First-principles data

IrPtSi₂ (iridium platinum silicide) (P2₁/m), (001) surface plane, slab thickness = 18.3 Å by DFT (PBE) -> calculated bandgap energy 0.00 eV
stishovite (silica) (P4₂/mnm), (110) surface plane, slab thickness = 14.8 Å by DFT-LDA -> VBM depth below vacuum 8.21 eV; vs lab value: SiO2 (amorphous): ionisation energy = 9.4 eV
Si₃GeSn₂ (I4̄m2) by DFT (PBEsol) -> E_f 0.13 eV atom⁻¹
BiSbS₃ (P2₁/m), atomically thin sheet, N = 2 layers by DFT-LDA -> VBM depth below vacuum 6.04 eV
orthorhombic dicalcium stannide, strontium-for-calcium substitution (4-fold site), 1/16 substitution by SevenNet-l3i5 (machine-learned potential) -> energy of substitution 0.19 eV
tungstenite (tungsten disulfide) (P6₃/mmc), atomically thin sheet, N = 3 layers by HSE06@PBE -> calculated bandgap energy 1.74 eV; vs lab value: WS2 (P63/mmc): band gap = 2.56 eV (film, 1 layer, UPS and inverse photoemission)
NiCu4Al5 (Cm), (010) surface, 4.1 Å film by DFT (PBE) -> work function φ 4.51 eV
Hf₂TiC₃ (hafnium titanium carbide) (I4/mmm), (110) surface plane, slab thickness = 11.3 Å by vdW-DF-cx -> work function φ 4.31 eV
Ga2AlAs2Sb (Imm2), (100) surface, 6.3 Å film by DFT (PBE) -> average distance from each atom to its closest neighbor 2.529 Å, slab thickness between the outermost nuclei 4.923 Å, minimum nearest-neighbour distance 2.475 Å
GeSi₄C (P3m1), bismuth-for-germanium substitution, biaxially strained by -2% in the ordered crystal's own (0001) plane, 1 out of 4 by DFT (PBEsol) -> energy of substitution 1.92 eV
KInS₂ (potassium indium sulfide) (R3̄m) by PBE0@PBE -> calculated bandgap energy 3.53 eV
BAs (boron arsenide) (P6₃/mmc), atomically thin sheet, N = 2 layers by hybrid DFT (HSE06) (remark: doubtful: the k-points may have missed a band edge, or a crossing of bands) -> VBM depth below vacuum 5.30 eV
GaN, (110) film, about 8 Å thick by HSE06@PBE -> VBM depth below vacuum 6.60 eV
MgTe (magnesium telluride) (Cmc2₁), neutral magnesium vacancy defect, +1.5% biaxial (101̄0) strain, 32-atom supercell, Mg-rich conditions by DFT (PBE) -> ΔE_f 4.02 eV
TaWN2 (P-6m2) by DFT (PBEsol) -> V/N 10.4 Å^3/atom
In₃PAsSb (Imm2), (010) surface plane, slab thickness = 8.7 Å by DFT (PBEsol) -> surface formation energy 0.52 J m⁻²
LiCuIn2Se4 (I-4), Ti substituting for In (site 1 of 2), 25% Ti by DFT (PBEsol) -> unit-cell parameter a 5.780 Å, cell parameter along the c axis 11.71 Å, mean dopant–neighbour distance over the 4 closest atoms 2.458 Å, relative variation of the volume per atom -1.796 %
ZrTaC₂ (zirconium tantalum carbide) (R3̄m) by DFT (PBE) -> electronic density of states near the Fermi level (within about 0.4 eV) 0.273 states/eV per atom
SnGe₄STe₄ (R3m), (112̄0) surface plane, slab thickness = 6.3 Å by WC -> VBM depth below vacuum 4.78 eV
Al₂NP (P3m1) by DFT (PBE) (remark: doubtful) -> single-crystal elastic constant C44 51.99 GPa, Poisson's ratio (Voigt–Reuss–Hill average) 0.283, empirically estimated Vickers hardness 8.522 GPa, longitudinal wave speed c_L in a polycrystal 8.321 km/s, transverse elastic wave velocity in the polycrystal 4.577 km/s, θ_D from the mean sound velocity 612.5 K
NaH (sodium hydride) (Fm3̄m), (110) surface plane, slab thickness = 6.8 Å by DFT (r2SCAN) -> surface formation energy 0.52 J m⁻²
2H-tantalum disulfide (P6₃/mmc), atomically thin sheet, N = 5 layers by PBE+D3(BJ) -> work function φ 5.93 eV; vs lab value: TaS2 (P63/mmc): work function = 5.6 eV
Sb2Se2Te (R3m), neutral Se vacancy (6-fold site), 35-atom cell, from the pure elements by PET-OMat-S+D3(BJ) (machine-learned potential) -> ΔE_f 1.90 eV
Al₃PSb₂ (Cm), tin-for-aluminum substitution (next to 2 P and 2 Sb), 1/15 substitution by DFT (PBEsol) -> energy of substitution 1.02 eV
TaMo2Cu2Al6 (Cm), neutral Cu-on-Al antisite (next to 5 Al, 3 Cu, 2 Mo and 2 Ta), 33-atom cell, from the pure elements by DFT (r2SCAN) (remark: doubtful: it includes the strain energy of another functional's geometry) -> ΔE_f 1.16 eV
cubic SrTiO3 (Pm-3m), neutral Sr vacancy, 40-atom cell by TPSS -> maximum atom-resolved spin moment 0.000 μ_B
Mg₄SSe₃ (P6̄m2) by DFT (r2SCAN) -> E_f -1.47 eV atom⁻¹
Pd-Li-Bi compound Pd₂LiBi (Fm3̄m), (110) surface plane, slab thickness = 6.8 Å by SevenNet-l3i5 (machine-learned potential) -> surface formation energy 0.47 J m⁻²
BiSb₃Se₃Te₃ (Cm), (010) surface plane, slab thickness = 8.3 Å by DFT (PBE) -> average distance from each atom to its closest neighbor 2.706 Å, slab thickness between the outermost nuclei 9.893 Å, minimum nearest-neighbour distance 2.570 Å
Mg₂PBr (R3m), (112̄0) surface plane, slab thickness = 4.2 Å by PBE0@PBE -> E_vac − E_CBM 2.96 eV
MgCdZn₂O₄ (magnesium cadmium zinc oxide) (Amm2) by DFT (r2SCAN) -> V/N 13.4 Å^3/atom
WVS₄ (tungsten vanadium sulfide) (C2/m), atomically thin sheet, N = 2 layers by optB88-vdW -> electronic density of states near the Fermi level (within about 0.2 eV) 0.504 states/eV per atom